Computed values

We ran DFT (PBE) on the (110) surface of Ge (Ia-3) (4.9 Å film, hydrogen-capped) and found that its electron affinity χ is 3.49 eV.
When rhombohedral Ga5P2As3 (11-20) (R3m, rhombohedral) (d_slab = 5.9 Å) is calculated with SevenNet-0+D3(BJ) (machine-learned potential), the surface energy γ is 0.87 J m-2.
We ran DFT (PBE) on trigonal TiCrS2 (10-10) (P-3m1, trigonal) (d_slab = 5.9 Å) and found that its surface energy γ is 0.56 J m-2.
When orthorhombic Al2SeS (1 0 0) (Pmn21, orthorhombic) (d_slab = 3.7 Å) is calculated with DFT-LDA, the calculated lowest direct bandgap is 2.228 eV.
Experimentally, Al0.5In0.5N (alloy, wurtzite, P63mc) has an optical gap of 2.56 eV (film, sputtered on sapphire, degenerate n-type 10^20-10^21 cm-3, Burstein-Moss shifted). We ran PBE0@PBE on orthorhombic InAlN2 (0 1 0) (Pmc21, orthorhombic) (d_slab = 5.8 Å) and found that its calculated E_gap is 2.81 eV.
When orthorhombic W3Mo5 (Pmmm, orthorhombic) is calculated with PET-OMAD-S (machine-learned potential), the polycrystalline shear modulus in the Voigt-Reuss-Hill approximation is 103.2 GPa, the aggregate Young's modulus Y (VRH) is 275.1 GPa and the ν_H is 0.332.
We ran WC on the (001) surface of MnFe2CoNi2 (P2/m) (18.3 Å film) and found that its density of states within about 0.2 eV of the Fermi energy is 0.685 states/eV per atom, its spin polarisation of the electronic states near the Fermi level is -41.21 % and its largest atomic spin magnetic moment is 3.252 μB.
Experiment gives bulk HgTe (zincblende, F-43m) a band gap of 0.0 eV (298 K, zero-gap, direct). When wurtzite mercury(II) telluride (11-20) (d_slab = 9.2 Å) is calculated with HSE06 hybrid DFT, the calculated lowest direct bandgap is 1.474 eV.
When orthorhombic In3Ga2P3As2 (0 1 0) (Imm2, orthorhombic) (d_slab = 8.1 Å) is calculated with r2SCAN meta-GGA, the calculated lowest direct bandgap is 1.458 eV.
We ran r2SCAN meta-GGA on a neutral C vacancy in 2H-SiC (P63mc) (36-atom cell) and found that its largest atomic spin magnetic moment is 0.207 μB.
We ran MACE-MPA-0 (machine-learned potential) on monoclinic MgCd2ZnSO3 (Pm, monoclinic) and found that its formation energy from the elements is -1.35 eV atom⁻¹.
When trigonal W2Se3Te (P3m1, trigonal) is calculated with PBE+D3(BJ), the lattice constant a is 3.329 angstrom and the lattice parameter c is 13.01 angstrom.
We ran DFT (PBEsol) on tetragonal LaZnSbO (1 0 0) (P4/nmm, tetragonal) (d_slab = 4.2 Å) and found that its surface energy γ is 0.68 J m-2.
When pyrite-type platinum diantimonide (0 0 1) (Pa-3, cubic) (d_slab = 12.9 Å) is calculated with DFT (PBEsol), the electron affinity χ is 4.54 eV.
When a neutral Te vacancy (6-fold site) in a sheet of Sc2SeTe2 (35-atom cell) is calculated with DFT (PBE), the calculated largest gap near E_F is 0.644 eV and the calculated energy gap between occupied and unoccupied states is 0.393 eV.
We ran r2SCAN meta-GGA on Sr8GaHg7 (Cmmm) (middle pair) and found that its shortest Ga–Ga distance is 5.597 angstrom.
When the (110) surface of LuAuSn (F-43m) (4.6 Å film) is calculated with r2SCAN+D3(BJ), the electron affinity χ is 3.61 eV.
When trigonal barium hafnium sulfide (11-20) (P3m1, trigonal) (d_slab = 4.4 Å) is calculated with DFT (PBEsol), the IP is 5.40 eV.
We ran DFT (PBE) on MnZnF4 (Cmmm) and found that its largest atomic spin magnetic moment is 4.575 μB.
When trigonal MnNiTe2 (P-3m1, trigonal) is calculated with MS2 (remark: doubtful), the net magnetic moment μ is 0.77 μB per atom.
When Sb_Sn (3-fold site) in monoclinic Sn2SiS4 (P21/c, monoclinic) (1 of 8 replaced) is calculated with SevenNet-l3i5 (machine-learned potential) (remark: doubtful: it includes the strain energy of another functional's geometry), the ΔE_sub is 1.07 eV.
In the lab, AlAs (F-43m) shows an ionisation energy of 6 eV. We ran DFT (PBEsol) on the (11-20) surface of wurtzite AlAs (P63mc) (6.0 Å film) and found that its IP is 5.47 eV.
We ran r2SCAN+D3(BJ)-ATM on N substituting for O (site 2 of 4) in Lu2TaNbO8 (P2) (1 in 16) and found that its net magnetic moment of the simulation cell (spin only) is 1 μB and its largest atomic spin magnetic moment is 0.530 μB.
We ran r2SCAN+rVV10 on rhombohedral GaAlNAs (R3m, rhombohedral) and found that its density of states within about 0.2 eV of the Fermi energy is 0.127 states/eV per atom.
When orthorhombic IrPtSi2 (1 0 0) (Pmn21, orthorhombic) (d_slab = 3.5 Å) is calculated with vdW-DF-cx, the density of states within about 0.4 eV of the Fermi energy is 0.622 states/eV per atom.
When orthorhombic Ag2NiSn (1 0 0) (Pmn21, orthorhombic) (d_slab = 6.8 Å) is calculated with r2SCAN meta-GGA, the density of states within about 0.2 eV of the Fermi energy is 0.543 states/eV per atom.
When a slab cut parallel to the (110) plane of disodium selenide (thickness ≈ 10 Å, Ag substituted for the outermost Na) is calculated with DFT (PBE), the electron affinity χ is 4.96 eV.
We ran DFT-LDA on v_La (q = 0) (site 3 of 3) in monoclinic La3LuO6 (Cm, monoclinic) (30-atom supercell) and found that its net magnetic moment of the simulation cell (spin only) is 3 μB and its largest atomic spin magnetic moment is 0.356 μB.
When rhombohedral SnSi3 (11-20) (R3m, rhombohedral) (4.1-Å-thick slab passivated with hydrogen) is calculated with HSE06@PBE, the electron affinity χ is 2.78 eV.
When undoped MnCr2O4 (Fd-3m) is measured, the band gap is 2.5 eV (single crystal, 10 K, optical conductivity onset from reflectivity). We ran HSEsol on Cr_Mn (q = 0) in spinel manganese(II) chromite (28-atom supercell) (remark: doubtful) and found that its calculated largest gap near E_F is 2.373 eV.
When a neutral Zr vacancy in HfZrCN (P3m1) (36-atom cell, from the pure elements) is calculated with PET-OMat-S (machine-learned potential), the defect formation energy is 6.13 eV.
We ran r2SCAN meta-GGA on a 2D slab of Hf4S4TeSe3 and found that its electron affinity χ is 5.07 eV.